Simulation summary

1. SnGeSeTe (R3m), (11-20) surface, 6.3 Å film: HSE06@PBE conduction band minimum below the vacuum level 4.0 eV
2. orthorhombic Al2CuMg (Cmcm): PBE+D3 density of states N(E) averaged over approximately E_F ± 0.2 eV 0.269 states/eV per atom
3. Sn2PtSSe5 (Cm), sheet, 1 layer: PBE+D3(BJ) cleavage energy 0.4 J/m^2
4. rock-salt lanthanum monoselenide, (110) surface plane, 10.6 Å slab: DFT-r2SCAN theoretical energy gap 0.0 eV [observed: bulk LaSe (NaCl type, Fm-3m): band gap 0 eV (a metal, no gap)]
5. hexagonal S4VW (P-6m2), I(S) defect (next to 3 W), sublattice concentration 1/16: PBE+D3(BJ) density of states N(E) averaged over approximately E_F ± 0.4 eV 0.329 states/eV per atom, spin polarization near the Fermi level -13.09 %, net μ_spin per cell 1.161 Bohr magnetons, maximum site-projected spin moment 0.305 Bohr magnetons
6. rhombohedral CuFe (R-3m), (11-20) surface plane, 6.2 Å slab: DFT-PBEsol nearest-neighbor distance averaged over all atoms 2.421 angstrom, film thickness t from the outermost nuclear positions 4.872 angstrom, shortest interatomic distance 2.394 angstrom
7. cubic Cr3Mo (Fm-3m): DFT-PBE density of states N(E) averaged over approximately E_F ± 0.4 eV 0.774 states/eV per atom, VRH shear modulus G 115.4 GPa, aggregate Young's modulus Y (VRH) 300.7 GPa, ω_max(Γ) of the simulation cell 268.6 cm-1, ħω_p (directional average) 5.491 eV, ρ_0λ averaged over transport directions 7.627 10⁻¹⁶ Ω m²
8. monoclinic As2S3Sb2Te3 (C2/m): DFT-PBE theoretical minimum direct energy gap 0.582 eV
9. orthorhombic MoSSe3W (Pmn2_1), neutral Mo(S) defect, relative to the pure elements, supercell of 24 atoms: vdW-DF-cx (remark: doubtful: it includes the strain energy of another functional's geometry) E_f 5.9 eV
10. hexagonal NbS4W (P-6m2), Bi(Nb) defect, sublattice concentration 1/4: DFT (LDA) (remark: doubtful: it includes the strain energy of another functional's geometry) substitution energy 5.4 eV
11. rock-salt tin selenide (Fm-3m), (110) surface plane, 14.9 Å slab: DFT-r2SCAN (remark: doubtful: it includes the strain energy of another functional's geometry) specific surface energy 0.3 J/m^2
12. NbMoSe2Te2 (P3m1), V substituting for Mo, 1 in 4: rev-vdW-DF2 (remark: doubtful) density of states N(E) averaged over approximately E_F ± 0.4 eV 0.594 states/eV per atom
13. Hf3S4SeTe, isolated sheet: PBE0@PBE theoretical energy gap 2.3 eV
14. GeTe (Ibam), sheet, 1 layer: GLLB-SC theoretical minimum direct energy gap 0.908 eV
15. rock-salt ScN (Fm-3m), (001) surface, 13.6 Å film: DFT-r2SCAN conduction band minimum below the vacuum level 3.4 eV
16. trigonal NbS2Se2W (P3m1), P(Se) defect (next to 3 Nb), sublattice concentration 1/8: PBE+D3(BJ) density of states N(E) averaged over approximately E_F ± 0.4 eV 0.417 states/eV per atom
17. rhombohedral Cu3Pt2 (R-3m): DFT-PBEsol a-axis lattice constant 2.666 angstrom, cell length c 31.90 angstrom, density 14.73 g cm⁻³, nearest-neighbor distance averaged over all atoms 2.551 angstrom, shortest interatomic distance 2.497 angstrom
18. indium bismuthide, (100) surface slab, thickness ≈ 10 Å, As substituted for the outermost Bi: DFT-PBEsol work function 4.3 eV
19. orthorhombic Ge2Si (Cmcm), (001) surface plane, slab thickness 16.4 Å, H-passivated: PET-OMat-S (machine-learned potential) γ (relative to bulk and molecular H2) 0.160 J/m^2
20. trigonal Al7InN8 (P3m1): DFT-PBEsol alloy formation enthalpy from the P63mc parent compounds InN and AlN 33.72 meV/atom
21. tetragonal H4Li4Rh (I4/m), (001) surface plane, 6.1 Å slab: DFT (LDA) specific surface energy 0.9 J/m^2
22. tolbachite (copper(II) chloride) (C2/m), isolated sheet, 2L: r²SCAN+D3(BJ) maximum site-projected spin moment 0.578 Bohr magnetons
23. matlockite-type ClFSr: r²SCAN+D3(BJ)-ATM+SOC theoretical energy gap 6.5 eV
24. monoclinic Al2AsIn2Sb3 (Pm), P(As) defect (site 1 of 2), sublattice concentration 1/4: DFT (LDA) (remark: doubtful: it includes the strain energy of another functional's geometry) substitution energy 0.1 eV
25. TiMoS4 (P-6m2), Nb substituting for Ti, 1 in 4: PBE+D3(BJ) density of states N(E) averaged over approximately E_F ± 0.4 eV 0.301 states/eV per atom
26. orthorhombic Co2Si2TiV (Pmn2_1), neutral Ti(V) defect, 24-atom simulation cell: DFT-PBE mean outward displacement of first-shell atoms from the defect site 0.015 angstrom, max. displacement of host atoms 0.050 angstrom
27. LaPd2Sb2 (P4/nmm): DFT-PBEsol atomic volume 22 Å³ per atom
28. tetragonal NbO4Zr (P-4m2), neutral V(O) defect (next to 2 Zr), 24-atom simulation cell: DFT-PBE max. displacement of host atoms 0.180 angstrom
29. monoclinic AsP7Zr4 (Pm): DFT-PBE density of states N(E) averaged over approximately E_F ± 0.4 eV 0.180 states/eV per atom
30. rhombohedral Mn2SSe (R-3m), Sb(Se) defect, sublattice concentration 1/7: DFT-PBE (remark: doubtful) net μ_spin per cell 0.038 Bohr magnetons, maximum site-projected spin moment 4.369 Bohr magnetons
31. trigonal SSeSn (P3m1), Mo(Sn) defect (next to 6 S), sublattice concentration 1/8: DFT (LDA) substitution energy -0.3 eV
32. In (Im-3m), (110) surface, 10.5 Å film: DFT-PBEsol theoretical energy gap 0.0 eV [observed: bulk In (I4/mmm): band gap 0 eV (a metal, no gap)]